Computed values

WS2 (tungsten disulphide) (P-62c, hexagonal) by r²SCAN with independent particles and HSE06's gap, at long wavelengths -> Δn(ω→0) in the IPA 0.635, zero-frequency IPA refractive index n(0) 3.27 [experiment: WS2 (P63/mmc): size of the birefringence = 1.31 (roughly, optically negative, for light of 1,550 nm, by spectroscopic ellipsometry, on exfoliated multilayer flakes); WS2 (layered, uniaxial, P63/mmc): refractive index = 2.44 (at 1550 nm, along c, spectroscopic ellipsometry)]
Hg2MoO4 (P21/c) by r²SCAN with independent particles and HSE06's gap, at long wavelengths -> Δn(ω→0) in the IPA 0.221, zero-frequency IPA refractive index n(0) 2.12
TiVO3 (R-3, rhombohedral) by r²SCAN+U with independent particles and r²SCAN+U's gap, at long wavelengths -> Δn(ω→0) in the IPA 0.173, zero-frequency IPA refractive index n(0) 3.07
CaTh2O5 (P21/c, monoclinic) by r²SCAN with independent particles and HSE06's gap, at long wavelengths -> Δn(ω→0) in the IPA 0.035, zero-frequency IPA refractive index n(0) 2.01
Na2BaS4 (I4/mcm) by r²SCAN+rVV10 with independent particles and HSE06's gap, at long wavelengths -> Δn(ω→0) in the IPA 0.195, zero-frequency IPA refractive index n(0) 2.05
Cu6Ge2HI7 (P3m1, trigonal) by r²SCAN with independent particles and HSE06's gap, at long wavelengths -> Δn(ω→0) in the IPA 0.076, zero-frequency IPA refractive index n(0) 2.52
LiVS2 (lithium vanadium disulfide) (R-3m, rhombohedral) by r²SCAN+rVV10 with independent particles and HSE06's gap, at long wavelengths -> Δn(ω→0) in the IPA 1.105, zero-frequency IPA refractive index n(0) 3.17
RhVO4 (rhodium orthovanadate) (I41md, tetragonal) by r²SCAN+U with independent particles and r²SCAN+U's gap, at long wavelengths -> Δn(ω→0) in the IPA 0.299, zero-frequency IPA refractive index n(0) 4.09